formula & space group & theory & formation energy per atom [eV atom⁻¹] & expt. \\
\hline
ZnPd$_{2}$La & Pnma, #62 & r²SCAN & -0.8 & - \\
Heusler AlTiCo$_{2}$ & - & r²SCAN & -0.6 & formation enthalpy = -220 kJ/mol (powder, 298 K, high-temperature direct synthesis calorimetry) \\
AlHF$_{2}$ & C2/c, #15 & r2SCAN+rVV10 & -2.6 & - \\
NiAs-type BiPt & P6$_{3}$/mmc, #194 & r²SCAN & -0.3 & - \\
zircon-type CrHoO$_{4}$ & - & r2SCAN+rVV10 & -2.9 & - \\
GaCo$_{4}$Mn$_{3}$ & I4/mmm, #139 & r²SCAN & -0.2 & - \\
OsSn$_{8}$Pt$_{7}$S$_{8}$ & P1, #1 & r²SCAN & -0.6 & - \\
ScMoO4 & P2/c & r2SCAN+U & -2.8 & - \\
NiSrSi$_{3}$ & I4mm, #107 & r²SCAN & -0.4 & - \\
Bi$_{2}$CoY$_{6}$ & P$\bar{6}$2m, #189 & r²SCAN & -0.5 & - \\
NbTi$_{2}$O$_{6}$ & P4$_{2}$/mnm, #136 & r²SCAN & -3.1 & - \\
Fe$_{9}$Lu$_{2}$Er & R$\bar{3}$m, #166 & r²SCAN & -0.1 & - \\
Al$_{3}$YN$_{4}$ & Cm, #8 & r²SCAN & -1.4 & - \\
Ga4SnS7 & Pc & r2SCAN+rVV10 & -0.8 & - \\
Hg$_{7}$PbRb$_{16}$F$_{32}$ & P4/mmm, #123 & r2SCAN0 & -2.5 & - \\
Sc3AlN & Pm-3m & r²SCAN & -1.2 & - \\